PBE run on Ca3Ni8Al4 (P63mc) finished: formation energy per atom = -0.4 eV/atom
PBEsol run on Si8C5Ge3 (Pm) finished: computed VBM–CBM gap = 0.0 eV
LAK run on Nb2CN (P4/nmm), -2.4% strain applied along the [001] axis finished: DOS within ~0.2 eV of EF = 0.404 states/eV per atom
PBE+D3(BJ) run on ordered W0.5Mo0.5S2 (P-6m2), biaxially strained by +2.4% in the (0001) plane finished: electron effective mass m* = 0.61 mₑ
PBE run on MgCdPb2O4 (Pm) finished: electron effective mass m* = 0.61 mₑ
PBEsol run on ordered AuCl0.75Br0.25 (P4/mmm) finished: average volume per atom = 19 Å3/atom
PBE+D3 run on high-temperature clinoenstatite (MgSiO3) (C2/c), +2% [001] uniaxial strain, lateral dimensions fixed finished: computed Eg^dir = 4.497 eV; vs experiment: unstrained MgSiO3 (enstatite, Pbca): band gap = 8.8 eV (300 K, normal-incidence specular reflectance)
AM05 run on wurtzite MnN finished: average volume per atom = 10 Å3/atom
r2SCAN run on hexagonal LiO (P63/mmc), -0.5% strain applied along the [11-20] axis finished: electron effective mass m* = 0.88 mₑ
PBE run on ordered Ga2Se1.5Te1.5, two-dimensional structure finished: formation energy per atom = -0.3 eV/atom
PET-OMat-S (machine-learned potential) run on B1 LiCl finished: average volume per atom = 17 Å3/atom; vs experiment: volume = 17.00 Å³/atom (diffraction)
GFN1-xTB (tight binding) run on alpha-Si3N4 finished: average volume per atom = 11 Å3/atom; vs experiment: volume = 10.49 Å³/atom (diffraction)
PBEsol run on AgLaOS (P3m1), +2.4% strain applied along the [1-100] axis finished: strain energy = 1.440 meV/atom, σ (uniaxial, tension positive) = 1.010 GPa
HSE06@PBE run on Ga3In4BN8 (Pm) finished: computed Eg^dir = 1.272 eV
SevenNet-l3i5 (machine-learned potential) run on Ta2NbN3 (P-6), +0.5% biaxial strain in the (0001) plane finished: strain energy = 0.978 meV/atom, avg. in-plane stress (+ = tension) = 2.678 GPa
PBEsol run on cubic diamond (C), biaxially strained by +1.5% in the (111) plane finished: average volume per atom = 6 Å3/atom; vs experiment: unstrained C (Fd-3m): volume = 5.67 Å³/atom (diffraction)
HSE06@PBE run on SnMg2SiN4 (I-4), under biaxial strain of -3% in the (001) plane, other dimensions fixed finished: computed VBM–CBM gap = 3.8 eV
PBE run on Al5AgSe8 (F-43m), biaxially strained by -4.5% in the (001) plane finished: strain energy = 1.049 meV/atom, avg. in-plane stress (+ = tension) = -0.302 GPa
PBEsol run on Au5Ba (P6/mmm) finished: crystal density = 14.46 g/cm³, mean NN distance = 2.886 angstrom, a = 5.742 angstrom, mean bond length between the Ba site and its 18 nearest neighbours = 3.540 angstrom; vs experiment: a = 5.69, c = 4.54 Å (CaZn5 type)
rSCAN run on Al2NiCo (Cmmm), biaxially strained by +1% in the (001) plane finished: DOS within ~0.2 eV of EF = 0.554 states/eV per atom
revPBE+D3(BJ) run on wurtzite ZnS (P63mc) finished: formation energy per atom = -0.9 eV/atom; vs experiment: ZnS (sphalerite, F-43m): formation enthalpy = -208.2 kJ/mol (298 K)
PBE run on In3Ag2 (P-3m1) finished: crystal density = 7.756 g/cm³, mean NN distance = 2.919 angstrom, a = 4.797 angstrom, lattice parameter c = 6.019 angstrom, average distance from the In site to its first coordination shell = 3.154 angstrom
r2SCAN run on Sn2Mn (I4/mcm), +1% strain applied along the [100] axis finished: DOS within ~0.2 eV of EF = 0.585 states/eV per atom, spin polarization near EF = -17.47 %, maximum site-projected spin moment = 3.119 μ_B; vs experiment: unstrained Sn2Mn (I4/mcm): ordered moment = 2.33 μB (for Mn, neutron diffraction)
PBE+D3(BJ) run on ordered InSe0.5S0.5 (P-6m2), P-6m2 chemical order, 0% hetero-pairs finished: energy difference ΔE with respect to the P-6m2 arrangement having 33% dissimilar-atom pairs = -0.702 meV/atom
LDA run on CoCuBaAs2 (F222) finished: DOS within ~0.4 eV of EF = 0.793 states/eV per atom, maximum site-projected spin moment = 0.246 μ_B
PBE run on LuLa3O6 (P3m1) finished: average volume per atom = 16 Å3/atom
r2SCAN+rVV10 run on Ti2SiTe6 (C2/m), under biaxial strain of +2% in the (001) plane, other dimensions fixed finished: DOS within ~0.2 eV of EF = 0.391 states/eV per atom
PBEsol run on InAuMg2 (Pmm2), biaxially strained by +2% in the (010) plane finished: computed VBM–CBM gap = 0.0 eV
PBEsol run on ordered Si0.5Ge0.5 (Pmm2) (remark: doubtful: it includes the strain energy of another functional's geometry) finished: formation energy per atom = 0.0 eV/atom
SevenNet-0 (machine-learned potential) run on Ru2SnPb3O9 (P4/mmm), biaxially strained by +1.5% in the (110) plane finished: average volume per atom = 13 Å3/atom
PBE run on AlSrLi3Te4 (P-43m) finished: computed Eg^dir = 1.438 eV
PBE run on fluorite-type CoSi2 (Fm-3m), +3% uniaxial strain along [111] finished: average volume per atom = 13 Å3/atom; vs experiment: unstrained CoSi2 (Fm-3m): volume = 12.87 Å³/atom (diffraction)